compound & space group & case & experiment & theory & volume [Å^3/atom] \\
\hline
C2 N3 Ti4 V1 & R3m & - & - & PET-MAD-S 1.6 (machine-learned potential) & 10 \\
silver indium telluride (AgInTe2) & P-4m2 & at 1 GPa & AgInTe2 (I-42d) at ambient pressure: volume = 33.02 Å³/atom (diffraction) & PBE & 34 \\
distrontium rhodate (Sr2RhO4) & I4/mmm & at 9 GPa & - & PBE & 13 \\
Cu5 Pt1 & R-3m & - & - & MACE-MPA-0 (machine-learned potential) & 16 \\